First-principles data

DFT (LDA) gives tetragonal ordered Zr0.5Ti0.5Se2 in P-4m2, #115 (remark: doubtful) a density of states within about 0.2 eV of the Fermi level of 0.153 states/eV per atom. DFT-PBEsol gives rhombohedral ordered ZnSe0.4Te0.6 in R3m, #160 (-1.2% (0001) biaxial strain) a volume of 25.3 Å³ per atom. DFT (LDA) gives rhombohedral FeAlO3 in R32, #155 (remark: doubtful: it includes the strain energy of another functional's geometry) a formation energy of -2.42 eV per atom. DFT-PBE gives orthorhombic CrTiZrN3 in Imm2, #44 (+1% (001) biaxial strain) a volume of 10.4 Å³ per atom. PBE+D3(BJ) predicts that trigonal In4TeSeS2 in P3m1, #156 (+2% (0001) biaxial strain) has a volume of 29.9 Å³ per atom. PET-OMat-S (machine-learned potential) predicts that trigonal TiMoN2 in P3m1, #156 has a shear modulus (Hill average) of 18.51 GPa, a Young's modulus (Hill average) of 53.98 GPa, an elastic constant C11 of 245.6 GPa, an elastic constant C12 of 160.9 GPa, an elastic constant C13 of 199.7 GPa and an elastic constant C33 of 416.0 GPa. DFT (LDA) gives rhombohedral Sb2Se2Te in R-3m, #166 (same cell size and shape as Ga2Se2Te) a density of states within about 0.2 eV of the Fermi level of 0.199 states/eV per atom. GFN1-xTB (tight binding) predicts that Sn3Si5 in P-43m has a Vickers hardness (empirical estimate) of 3.935 GPa, a longitudinal speed of sound in a polycrystal of 5.170 km/s, a transverse speed of sound in a polycrystal of 2.543 km/s and an elastic Debye temperature of 288.6 K. DFT-r2SCAN gives cubic Si4Ge3C in P-43m, #215 (+1.5% (001) biaxial strain) a density of 3.870 g/cm³, a mean distance to the nearest neighbour of 2.166 Å, a shortest distance from C to its first shell of neighbours of 2.040 Å, a longest distance from C to its first shell of neighbours of 2.040 Å and a strain normal to the (001) plane of -1.067 %. MACE-MPA-0 (machine-learned potential) gives C15 MgZn2 (geometry optimized from trigonal R32) an energy relative to the P63/mmc structure of 10.30 meV/atom. PET-OMat-S (machine-learned potential) predicts that trigonal Ir2Ni2SiGe in P3m1, #156 has an elastic constant C11 of 273.6 GPa, an elastic constant C12 of 239.8 GPa, an elastic constant C13 of 165.9 GPa, an elastic constant C33 of 230.3 GPa and an elastic constant C44 of 11.63 GPa. DFT-PBEsol gives orthorhombic MgCd2S3 in Cmc21, #36 a volume of 24.0 Å³ per atom. As measured, unstrained GaAsO4 (P3121) has a volume of 13.61 Å³/atom (173 K, diffraction). MACE-MPA-0 (machine-learned potential) predicts that α-GaAsO4 in P3121, #152 (-1.5% (11-20) biaxial strain) has a volume of 14.8 Å³ per atom. DFT-PBEsol predicts that tetragonal NaPtGe3 in I4mm, #107 has a volume of 19.7 Å³ per atom. MACE-MPA-0+D3(BJ) (machine-learned potential) predicts that monoclinic In5AlN4P2 in Cm, #8 has a volume of 17.2 Å³ per atom. PET-OMAD-S (machine-learned potential) gives trigonal Hf3Zr3Al6C10 in P-3m1, #164 a lowest optical phonon at the zone centre (negative if imaginary) of 49.75 cm⁻¹.